Pd-Cu-Sn compound PdCuSn2 [P-3m1]
functional: SevenNet-0 (machine-learned potential)
Hill-averaged shear modulus G_H: 15.19 GPa
VRH Young's modulus: 43.15 GPa
C11: 100.3 GPa
C12: 89.70 GPa
C13: 73.97 GPa
C33: 138.4 GPa

Ti5NbN6 (titanium niobium nitride) [C2/m]
functional: GGA-PBEsol
lattice parameter along the a axis: 9.936 Å
length of lattice vector b: 2.995 Å
unit cell dimension c: 8.468 Å
mass density: 6.062 g/cm3
avg. NN distance r_NN: 2.095 Å
lattice parameter β (conventional cell): 115.2 °

CrMnB8 (chromium manganese boride) [C2/m], +2.4% uniaxial strain along [100]
functional: GGA-PBE
longest B bond length in the first coordination shell: 2.235 Å
mean transverse strain ε_trans: -0.517 %

ZnMnF4 [P4/mmm]
functional: CHGNet 0.3.0 (machine-learned potential)
highest Γ-point phonon frequency of the simulation cell: 445.6 cm-1

Y3Sc4InN8 (yttrium scandium indium nitride) [Pm]
functional: HSE06
computed smallest valence-to-conduction band gap at the same k-point: 1.502 eV

ScInN2 (scandium indium nitride) [R-3m]
functional: GGA-PBEsol
static k value: 42.9

KNiF3 (potassium nickel fluoride) [P4/mmm], at 1.5 GPa
functional: GGA-PBEsol
atomic volume: 12.5 Å3/atom

Cs2PtC2 (cesium platinum carbide) [P-3m1], -0.75% biaxial strain in the (10-10) plane
functional: GGA-PBE
atomic volume: 29.7 Å3/atom
observed: unstrained Cs2PtC2 (P-3m1): volume 28.71 Å³/atom (diffraction)